DFT results

| Compound | Space group | measured | Theory | Result |
|---|---|---|---|---|
| EuScReH6 | F-43m | - | r²SCAN | largest atomic moment 6.57 μB; magnetisation 0.91 T; size of the spin polarisation at Fermi level 100 %; lead of parallel spins over the best other order 24 meV per magnetic atom |
| NbCuSrBaO<sub>6</sub> | F-43m, No. 216 | - | r²SCAN | largest atomic moment 1.00 μB; magnetisation 0.00 T; lead of parallel spins over the best other order -111.6 meV per magnetic atom |
| Mn (manganese) | Im-3m, No. 229 | Mn (α, I-43m): ordered moment 1.83 μB (for Mn, site II, noncollinear antiferromagnetic state, Freeman-Watson form factor, neutron diffraction) | r²SCAN | largest atomic moment 3.83 μB; magnetisation 0.00 T; size of the spin polarisation at Fermi level 0.0 %; lead of parallel spins over the best other order -259.3 meV per magnetic atom |
| Mn2FeZn | P4/nmm | - | r²SCAN | largest atomic moment 3.71 μB; magnetisation 0.00 T; size of the spin polarisation at Fermi level 0.0 %; lead of parallel spins over the best other order -79 meV per magnetic atom |
| PdPbF<sub>6</sub> | R-3, No. 148 | - | r²SCAN | largest atomic moment 1.38 μB; magnetisation 0.00 T; lead of parallel spins over the best other order -17.2 meV per magnetic atom |
| Fe<sub>4</sub>O<sub>11</sub>P<sub>2</sub> | P-1, No. 2 | - | r2SCAN+rVV10 | largest atomic moment 3.84 μB; magnetisation 0.00 T; lead of parallel spins over the best other order -205 meV per magnetic atom |
| ordered Cs<sub>0.5</sub>Na<sub>0.5</sub>MnAs | P4mm, No. 99 | - | r²SCAN | largest atomic moment 4.00 μB; magnetisation 0.00 T; lead of parallel spins over the best other order -395 meV per magnetic atom |
| WFeBa<sub>2</sub>O<sub>6</sub> double perovskite | Fm-3m, No. 225 | WFeBa2O6 (I4/m): ordered moment 3.49 μB (for Fe, 10 K, neutron powder diffraction) | r2SCAN+U | largest atomic moment 3.51 μB; magnetisation 0.00 T; lead of parallel spins over the best other order -6 meV per magnetic atom |